[HSE06+D3] tellurite (tellurium dioxide), external pressure of 4 GPa: theoretical E_gap = 3.2 eV [experimental value: TeO2 (Pbca) at ambient pressure: optical gap 3.7 eV (optical absorption)]
[PBEsol+SOC] Sc3CoMn2 (space group P4/mmm, tetragonal): theoretical E_gap = 0.0 eV